Computed values

Compound; Symmetry; Method; Compression modulus [GPa]; observed
WC-type VN; P-6m2; PET-OMat-S (machine-learned potential); 348; VN (Fm-3m): bulk modulus = 267.7 GPa (film, from elastic constants measured by line-focus acoustic microscopy)
VPt3; Pm-3m; MACE-MPA-0 (machine-learned potential); 256; -